First-principles data

compound	space group	case	method	remark	mean atomic volume [Å^3/atom]	experimental value
hexagonal AlGeLa	P-6m2, No. 187	-	HSE06 hybrid DFT	-	23	AlGeLa (I41md): volume = 23.23 Å³/atom (diffraction)
tetragonal BrLaTe	P4/nmm, No. 129	-	r2SCAN meta-GGA	-	31	-
MoNb2CN2	I4/mmm	-	GAM	-	11	-
triclinic HgMg5S2Se2Te2	P1, No. 1	-	r2SCAN meta-GGA	-	28	-
MgPbF6	R-3	-	optPBE-vdW	-	14	volume = 13.88 Å³/atom (diffraction)
monoclinic Ga2PtRh3	P2/m, No. 10	+3% biaxial strain parallel to (001)	HSE06 hybrid DFT	-	14	-
cubic InMgNiPd	F-43m, No. 216	-	LAK	-	16	-
hexagonal Pd4V3	P6/mmm, No. 191	-	DFT-LDA	-	13	-
triclinic Cl6PdS2	P-1, No. 2	under an applied pressure of 3 GPa	r2SCAN+D3(BJ)	doubtful: it relaxed to a cell whose proportions differ from the given one's by over 8%	22	-
TiNb2Mo	Fm-3m	-	PET-OMAD-S (machine-learned potential)	-	16	-
Hg8S6SeTe	R3m	-	PET-OMat-S (machine-learned potential)	-	29	-
cubic NiPtV6	Pm-3, No. 200	-	vdW-DF-cx	-	13	-
hexagonal CSbZr2	P63/mmc, No. 194	-	rev-vdW-DF2	-	18	-
tetragonal AsGa2In2Sb3	P-4m2, No. 115	-	MS1	-	30	-
hexagonal CrIr3Mn3V	P-6m2, No. 187	-	r2SCAN-L	-	13	-
tetragonal AsBaHZn	P4/nmm, No. 129	-	DFT (PBEsol)	-	20	-
monoclinic Al2In3N8Sc3	P2/m, No. 10	-	DFT (PBEsol)	-	11	-
trigonal Al2IrPt2	P-3m1, No. 164	-	sX-LDA	-	14	-
monoclinic CsH2KS2	Pm, No. 6	-2% biaxial strain parallel to (100)	optB88-vdW	-	26	-
tetragonal KNaO4Os	I-4, No. 82	-	MACE-MPA-0 (machine-learned potential)	doubtful: it relaxed to a cell whose proportions differ from the given one's by over 8%	21	-
monoclinic Ge2SSeSnTe	Cm, No. 8	-	HSE06 hybrid DFT	doubtful: it relaxed to a cell whose proportions differ from the given one's by over 8%	26	-
orthorhombic Ga2STe2	Imm2, No. 44	-	r2SCAN+D4	-	28	-
TaMoPt2Al4	Pmmm	-	r2SCAN meta-GGA	-	15	-
tetragonal AsMg2Na2Sb	P4mm, No. 99	-	PET-OMat-S (machine-learned potential)	-	26	-